{"compound": "BaMoP2O8", "space_group": "C2/m, monoclinic", "system": "+1.6% biaxial strain in the (001) plane, other dimensions held", "method": "DFT-PBE", "magnetic moment [μB/atom]": 0.17}
{"compound": "manganese telluride", "space_group": "P6_3/mmc, hexagonal", "system": "+3% biaxial strain in the (11-20) plane", "method": "hybrid DFT (HSE06)", "magnetic moment [μB/atom]": 0.00}
{"compound": "Fe4AsP", "space_group": "P4mm", "method": "revPBE", "magnetic moment [μB/atom]": 0.00}
{"compound": "vanadium dioxide", "space_group": "I4/mmm, tetragonal", "system": "+1% uniaxial strain along [001]", "method": "DFT-PBEsol", "magnetic moment [μB/atom]": 0.32}
{"compound": "spinel cadmium chromium sulfide", "system": "-0.5% biaxial strain in the (001) plane", "method": "DFT (r2SCAN)", "magnetic moment [μB/atom]": 0.86, "observed": "unstrained CdCr2S4 (Fd-3m): saturation moment per atom = 0.8286 μB (single crystal, 4.5 K, SQUID magnetometry at 1 T)"}
{"compound": "Fe9NiPtPd", "space_group": "Pm, monoclinic", "method": "MS2", "magnetic moment [μB/atom]": 2.22}
{"compound": "Mn2Sb", "space_group": "P4/nmm", "system": "spins alternating (100) planes", "method": "LAK", "magnetic moment [μB/atom]": 0.00, "observed": "Mn2Sb (P4/nmm): saturation moment per atom = 0.624 μB"}
{"compound": "CoPdBr4", "system": "2D sheet", "method": "DFT-PBEsol", "magnetic moment [μB/atom]": 0.57}
{"compound": "MnNi2", "space_group": "I4/mmm, tetragonal", "system": "on the lattice of VNi2", "method": "WC", "magnetic moment [μB/atom]": 0.95}
{"compound": "WVS4", "space_group": "P-6m2", "method": "DFT (LDA)", "magnetic moment [μB/atom]": 0.04}
{"compound": "copper diselenite", "space_group": "C2/c, monoclinic", "method": "LDA+U", "remark": "not the ground state", "magnetic moment [μB/atom]": 0.00}
{"compound": "NbTi3O8", "space_group": "C222", "system": "+0.5% biaxial strain in the (001) plane", "method": "DFT-PBE", "magnetic moment [μB/atom]": 0.03}